## BC2N [P2221], O(N) center, under -0.8% of biaxial strain in the (010) plane, 1 in 8
PBEsol results
lattice constant a: 3.553 Å
lattice constant b: 3.673 Å
lattice constant c: 3.559 Å
mean distance from the doped site to its 4 nearest neighbours: 1.712 Å
change in volume per atom: 0.933 %

## Cd2Zn2S3Se [P3m1], Vac(S)^{0} center (site 2 of 3), 32-atom cell
PBE0@PBE results
computed widest gap near the Fermi level: 2.594 eV
computed gap between filled and empty levels: 2.594 eV

## TiAg [P4/nmm]
SevenNet-l3i5 (machine-learned potential) results
energy of formation: -0.09 eV/atom
measured: formation enthalpy -3.199 kJ/mol (powder, direct synthesis calorimetry)

## clinopyroxene MgGeO3 (001) surface, 10.2 Å film
LDA results
electron affinity: 4.24 eV